Simulation summary

Experimentally, K2GeF6 (P-3m1) has a volume of 14.13 Å³/atom (diffraction). MS-B86bl gives cubic potassium germanium fluoride a volume per atom of 17.5 Å3/atom.
HSE06+D3 gives Cl1 F4 N1 O1 (I4cm, tetragonal) (at a pressure of 1 GPa) a calculated E_gap of 3.74 eV.
PBEsol predicts that Cd1 Li2 Si1 Te4 (I-42m, tetragonal) has a calculated E_gap of 1.24 eV.
r²SCAN+rVV10 gives Pt1 Te4 Ti1 (P2/m, monoclinic) (at a pressure of 1.5 GPa) a density of states within about 0.2 eV of the Fermi energy of 0.519 states/eV per atom.
r2SCAN predicts that Ru5Pd2Si2Ge2 (P3m1) (on the lattice of Ru5Ni2Si2Ge2) has a density of states within about 0.4 eV of the Fermi energy of 0.578 states/eV per atom.
rigid-ion Morse (force field) gives Sr6SnO8 (Fm-3m) a frequency of the lowest Γ-point optical mode (negative values denote imaginary frequencies) of 77.52 1/cm.
MACE-MPA-0 (machine-learned potential) predicts that Sr2Sn2Bi (Cmmm) has a frequency of the lowest Γ-point optical mode (negative values denote imaginary frequencies) of 28.33 1/cm.
PBEsol predicts that C1 Hf3 Si1 (Cmcm, orthorhombic) has a density of states within about 0.2 eV of the Fermi energy of 0.527 states/eV per atom.
vdW-DF3-opt1 predicts that LaPd2GeSb (P4/nmm) has a density of states within about 0.2 eV of the Fermi energy of 0.418 states/eV per atom.
SCAN gives cadmium zirconate (R-3, rhombohedral) (remark: doubtful: it includes the strain energy of another functional's geometry) an E_f of -2.77 eV/atom.
rVV10 predicts that C1 Cl6 Ga4 O1 (R3m, rhombohedral) (at a pressure of 1 GPa) has an orientationally averaged effective hole mass (harmonic average) of 1.150 m_0.
vdW-DF2 predicts that In2 Sn7 (P-31m, trigonal) has an E_f of 0.13 eV/atom.
PBEsol gives As1 Cu1 Pd1 Sb1 Sr1 (P4/nmm, tetragonal) a volume per atom of 20.4 Å3/atom.
SevenNet-l3i5 (machine-learned potential) gives Ba1 Ir1 O6 Si1 (P312, trigonal) an incompressibility of 102 GPa.
DSH predicts that C2H3AgClN (P21/m) has a calculated minimum direct band gap of 6.400 eV.
LDA predicts that Br1 Ca2 N2 (C2/c, monoclinic) (under biaxial strain of -1% in the (010) plane) (remark: doubtful: the average over energy may be far from the value at the Fermi level itself, and can even change the other way) has a density of states within about 0.2 eV of the Fermi energy of 0.411 states/eV per atom.
Experiment gives unstrained ScTe (P63/mmc) a volume of 24.71 Å³/atom (293 K, diffraction). r2SCAN predicts that scandium monotelluride (P63/mmc, hexagonal) (under biaxial strain of +2% in the (0001) plane) has a volume per atom of 25.9 Å3/atom.
HSE12s gives Li3In (I4/mmm) (on the lattice of Pd3In) a density of states within about 0.2 eV of the Fermi energy of 0.322 states/eV per atom, a mean Fermi speed of 9.699 10⁵ m/s, a C11 of 39.93 GPa, a C12 of 46.05 GPa, a C13 of 44.86 GPa and a C33 of 36.13 GPa.
Experiment gives unstrained Ga1 In1 S3 (P61) a band gap of 2.73 eV (imaging spectroscopic ellipsometry). rev-vdW-DF2 gives Ga1 In1 S3 (Cmc21, orthorhombic) (under biaxial strain of -1.2% in the (010) plane) a calculated minimum direct band gap of 1.829 eV.
mBEEF predicts that C1 Fe2 Ru1 Zn1 (P4/mmm, tetragonal) (uniaxial ε_[001] = +3.6%, ε⊥ = 0) has a density of states within about 0.2 eV of the Fermi energy of 0.632 states/eV per atom, a DOS spin polarization near EF of -56.59 %, a maximum spin magnetic moment on a single atom of 2.366 Bohr magnetons, an energy difference ΔE with respect to the unstrained lattice of 19.19 meV/atom and a uniaxial tensile stress (negative in compression) of 15.47 GPa.
PBEsol gives Cd4 O1 S3 (Pmn21, orthorhombic) an orientationally averaged effective hole mass (harmonic average) of 0.277 m_0.
HSE06 gives ordered Cd0.25Hg0.25Zn0.5Te (Pm, monoclinic) (under biaxial strain of +1.2% in the (001) plane) a calculated minimum direct band gap of 1.099 eV, an orientationally averaged effective hole mass (harmonic average) of 0.226 m_0, an energy difference ΔE with respect to the unstrained lattice of 1.943 meV/atom and an average in-plane stress (σxx + σyy)/2 (tensile > 0) of 0.906 GPa.
HSE06 gives Ag1 Cu1 Ge1 Te4 Zn1 (I-4, tetragonal) (remark: doubtful) a calculated minimum direct band gap of 0.360 eV.
PBEsol gives Ba1 Cu2 Ga2 (P4/nmm, tetragonal) a density of states within about 0.2 eV of the Fermi energy of 0.637 states/eV per atom.
r2SCAN gives La3 Sb2 Te1 (P63/mmc, hexagonal) a density of states within about 0.4 eV of the Fermi energy of 0.397 states/eV per atom.
r²SCAN+D3(BJ) gives C9H3Cl2NO2S (C2/c, monoclinic) (at a pressure of 3 GPa) a me* of 2.98 m_0.
rVV10 predicts that C12H8Br2AuN4 (P-1) (at 10 GPa) (remark: doubtful: the cell isn't fully relaxed) has a volume per atom of 9.5 Å3/atom.
PET-OMat-S (machine-learned potential) predicts that Hg1 Li2 S2 Se2 Si1 (Ama2, orthorhombic) has a volume per atom of 23.3 Å3/atom.
r2SCAN predicts that Al1 Au2 B1 O4 (I-4, tetragonal) has a density of states within about 0.2 eV of the Fermi energy of 0.393 states/eV per atom.
GW (G0W0 from r²SCAN) gives TlVF8 (Amm2) (+1% uniaxial strain along [001]) a calculated E_gap of 4.06 eV.
HSE06@PBE gives K2SnF6 (Fm-3m) (on the lattice of Tl2SnF6) a calculated minimum direct band gap of 7.828 eV.
MACE-MPA-0 (machine-learned potential) gives HfTi7N8O4 (Imm2) (remark: without LO-TO splitting) a highest phonon wavenumber at q = 0 (without LO–TO splitting) of 817 1/cm.